[SCAN] Pb4SSe3 (I4/mmm): harmonic mean of the directional hole effective masses = 0.106 mₑ
[DFT (PBE)] PtFe2Mn (Pmm2, no. 25), under biaxial strain of +3% in the (100) plane: longest Fe bond length in the first coordination shell = 3.121 angstrom
[HSE06@PBE] alpha-LiGaO2 (R-3m): calculated E_g (direct) = 6.373 eV [observed: LiGaO2 (orthorhombic, Pna21): band gap 5.6 eV]
[PBE+U] Cu2SbFe3O8 (R-3m, no. 166): net magnetic moment μ = 0.00 μB/atom
[DFT (PBE)] BaS (P6_3/mmc, no. 194), initially NiAs-type: atomic volume = 33.7 Å^3/atom [observed: BaS (Fm-3m): volume 32.58 Å³/atom (diffraction)]
[PBEsol+D3] cubic SnK2Cl6, uniaxial strain ∥ [111]: +2%: calculated VBM–CBM gap = 2.40 eV
[LDA (VWN)] ReNbS2Se2 (R3m, no. 160), ε_biax = +3% in the (0001) plane, all other strains zero (remark: doubtful: the average over energy may be far from the value at the Fermi level itself, and can even change the other way): average DOS within approximately ±0.2 eV of the Fermi level = 0.663 states/eV per atom
[PET-MAD-S 1.6+D3(BJ) (machine-learned potential)] GaBNAs (P-6m2, no. 187), external pressure of 0.5 GPa: atomic volume = 17.0 Å^3/atom
[HSE06 hybrid DFT] Sr6GaN5 (P63/mcm): calculated E_g (direct) = 1.185 eV
[WC+SOC] Mg2Pb (Fm-3m), +3% uniaxial strain along [001]: calculated VBM–CBM gap = 0.00 eV
[DFT (PBE)] GaScN2 (C2/m, no. 12): effective mass of electrons = 0.42 mₑ
[r2SCAN meta-GGA] Na3As (Fm-3m): atomic volume = 22.2 Å^3/atom [observed: Na3As (P63/mmc): volume 25.17 Å³/atom (diffraction)]
[PBE+U] VO (R-3m, no. 166), uniaxial strain ∥ [0001]: +1%: highest spin moment of any atom = 2.516 Bohr magnetons, strain energy = 0.395 meV per atom, uniaxial stress (tension positive) = 1.576 GPa
[DFT-LDA] NiMnCa2O6 (P4/mmm, no. 123): average DOS within approximately ±0.2 eV of the Fermi level = 0.752 states/eV per atom, spin polarization near E_F = 58.70 %, highest spin moment of any atom = 1.997 Bohr magnetons
[DFT (PBE)] SnSi3O8 (Immm, no. 71): a-axis lattice constant = 5.688 angstrom, unit-cell edge length b = 6.116 angstrom, lattice constant c = 6.329 angstrom, mass per unit volume = 4.992 g/cm³, avg. NN distance r_NN = 1.813 angstrom, min. O–1NN distance = 1.768 angstrom
[DFT (PBE)] InGaO3 (R3c, no. 161): effective mass of electrons = 0.16 mₑ
[SevenNet-0 (machine-learned potential)] NiCoSi4 (P4/mmm, no. 123), [100] axis strained by +1.5%, remaining dimensions unchanged: strain energy = 1.703 meV per atom, uniaxial stress (tension positive) = 2.764 GPa
[DFT (PBE)] TiNb2N3 (Immm), -1% uniaxial strain along [001]: atomic volume = 10.4 Å^3/atom
[PBEsol+D3(BJ)] LaCa2SiP (P4mm, no. 99): atomic volume = 30.0 Å^3/atom
[PBE0@PBE] LiNaC2 (C2/c, no. 15), under biaxial strain of -0.75% in the (001) plane: calculated E_g (direct) = 5.563 eV
[DFT (PBE)] Fe2Co21B6 (Fm-3m): a-axis lattice constant = 10.41 angstrom
[r2SCAN meta-GGA] AgBi (P4/mmm): average DOS within approximately ±0.2 eV of the Fermi level = 0.370 states/eV per atom, mean magnitude of the group velocity on the Fermi surface = 12.21 10⁵ m/s
[r2SCAN meta-GGA] FeNaO2 (R-3m, no. 166), uniaxial strain ∥ [0001]: +1.6%: calculated VBM–CBM gap = 0.19 eV
[CHGNet 0.3.0 (machine-learned potential)] CuPt-ordered In2AsSb (R3m), +1% biaxial strain in the (10-10) plane: atomic volume = 32.7 Å^3/atom
[HSE06@PBE] Cd3SrF8 (Pm-3m, no. 221), external pressure of 2 GPa: calculated VBM–CBM gap = 5.63 eV
[DFT (PBEsol)] LaIr2Si2 (I4/mmm): a-axis lattice constant = 4.102 angstrom, lattice constant c = 10.25 angstrom, mass per unit volume = 11.16 g/cm³, avg. NN distance r_NN = 2.564 angstrom [observed: a = 4.111, c = 10.3 Å (ThCr2Si2-type (low-temperature polymorph), 300 K, powder XRD)]
[PET-OMAD-S (machine-learned potential)] GeSSe (Pc, no. 7): isotropic aggregate V_S = 1.763 km/s, elastic Debye temperature θ_D = 198.3 K
[DFT-LDA] ZnMgO2 (P3m1, no. 156) (remark: without LO-TO splitting): highest optical phonon frequency at Γ = 554 cm-1
[DFT (PBEsol)] VRe2S4Se2, sheet (remark: doubtful): workfunction = 4.03 eV
[EAM (force field)] Mo3W (P2/m, no. 10), under biaxial strain of +1.5% in the (001) plane: strain energy = 10.47 meV per atom, avg. in-plane stress (+ = tension) = 7.004 GPa
[SevenNet-l3i5 (machine-learned potential)] Hf2AlB2 (Cmmm) (remark: without LO-TO splitting): highest optical phonon frequency at Γ = 884 cm-1
[DFT (PBE)] AgNaO (I4/mmm, no. 139), relaxed from I-4m2: ΔE relative to I4/mmm = 0.00 meV per atom